[GGA-PBEsol] InP (P63mc), on the lattice of InAs: B0 = 39 GPa; vs experiment: unstrained InP (F-43m): bulk modulus = 72.7 GPa
[GGA-PBEsol] Ba2AlTaO6 (P4/mmm): B0 = 173 GPa
[MACE-MPA-0 (machine-learned potential)] SnSi2C3 (P3m1): B0 = 173 GPa
[PET-OMat-S (machine-learned potential)] CoAgAl₂ (P4/mmm): B0 = 116 GPa
[PET-OMAD-S (machine-learned potential)] TiAl3-type Pd₃In (I4/mmm), initial space group I4/mmm, form 2: B0 = 161 GPa
[GFN1-xTB (tight binding)] SnSi₃C₂Ge₂ (Pmm2): B0 = 116 GPa
[DFT-LDA] Zn4Te3Se (P-43m): B0 = 58 GPa
[MACE-MPA-0+D3(BJ) (machine-learned potential)] ordered Hf₀.₂₅Zr₀.₇₅O₂ (R3̄m): B0 = 245 GPa
[GGA-PBE] ordered Cd₀.₅Zn₀.₅Te (I4̄2d): B0 = 39 GPa
[DFT-LDA] alpha-MgCl2 (R-3m): B0 = 25 GPa
[GFN1-xTB (tight binding)] AgCuHgI₄ (P222): B0 = 17 GPa
[GGA-PBE] Pb₂AlTaO₆ (P4/mmm): B0 = 175 GPa
[PET-OMAD-S (machine-learned potential)] t-hafnia: B0 = 182 GPa; vs experiment: HfO2 (PbCl2 type, Pnma): bulk modulus = 340 GPa
[GGA-PBEsol] rock-salt lanthanum monosulfide: B0 = 91 GPa; vs experiment: bulk modulus = 89 GPa (powder, synchrotron X-ray diffraction in a diamond anvil cell)
[MACE-MPA-0 (machine-learned potential)] Nb2S5 (C2) (remark: doubtful: the cell is unstable against strain in DFT): B0 = 16 GPa
[EAM (force field)] Fe₂PtPd (Pmmm): B0 = 187 GPa